How well do first-principles methods describe C25H20BrNO3 (P1)?

Volume. Measurements give 10.47 Å³/atom (123 K, diffraction). Calculations give 10.14 Å³/atom with rVV10.